First-principles data

formula & space group & system & functional & result & measured \\
\hline
TiNbWAl9 & Fmm2 & - & r2SCAN meta-GGA & cell volume per atom 15 Å³ per atom & - \\
Sr$_2$Li$_2$CoO$_2$S$_2$ & I4/mmm, #139 & uniaxial strain ε = -0.75% along [001] & DFT (PBEsol) & density of states N(E) averaged over approximately E$_F$ ± 0.2 eV 0.310 states/eV per atom; spin polarization around the Fermi energy -71.50 %; maximum local spin moment 1.646 μB; strain energy 0.309 meV per atom; uniaxial stress σ (positive in tension) -0.607 GPa & - \\
LuGaB$_2$O$_6$ & R$\bar{3}$, #148 & - & DFT (PBEsol) & E$_f$ -2.7 eV/atom & - \\
cubic distrontium silicide & Fm$\bar{3}$m, #225 & - & DFT (PBEsol) & E$_f$ -0.4 eV/atom & Sr2Si (Pnma): formation enthalpy = -119.1 kJ/mol (powder, 298 K, Knudsen effusion mass spectrometry and weight loss) \\
Sr$_5$ZnO$_6$ & C2/m, #12 & - & DFT (PBEsol) & E$_f$ -2.5 eV/atom & - \\
ordered Ba$_{0.5}$Ca$_{0.5}$As$_6$ & Pm, #6 & - & HSE06 hybrid DFT & theoretical band-gap energy 0.0 eV & - \\
MgLaCd$_2$ & Fm$\bar{3}$m, #225 & - & r2SCAN meta-GGA & density of states N(E) averaged over approximately E$_F$ ± 0.2 eV 0.390 states/eV per atom; avg. Fermi velocity v$_F$ 7.466 10⁵ m/s; direction-averaged ω$_p$ 4.821 eV; ρ × λ (directional average) 16.25 10⁻¹⁶ Ω m² & - \\
Sc$_2$TiGaO & P4/mmm, #123 & - & DFT (PBEsol) & cell volume per atom 15 Å³ per atom & - \\